First-principles data

r2SCAN gives Na2C2O4 (space group P21/c) a theoretical bandgap energy of 3.87 eV.
r2SCAN gives La3GdO6 (space group P-3m1) a theoretical bandgap energy of 4.02 eV.
r2SCAN gives V5Ga3 (space group I4/mcm) a theoretical bandgap energy of 0.00 eV.
r2SCAN predicts that MoCrCN (space group R3m) has a theoretical bandgap energy of 0.00 eV.
HSE06 gives ZnAl2Se2S2 (space group C2) a theoretical bandgap energy of 3.43 eV.
PBE0 gives LiPF6 (space group Fm-3m) a theoretical bandgap energy of 11.14 eV.
r2SCANh predicts that cubic CsLiMoO4 has a theoretical bandgap energy of 5.84 eV. In experiments on it, the optical gap is 4.2 eV (single crystal, optical absorption edge).
HSE06 predicts that GaTeI (space group Pnma) has a theoretical bandgap energy of 2.32 eV.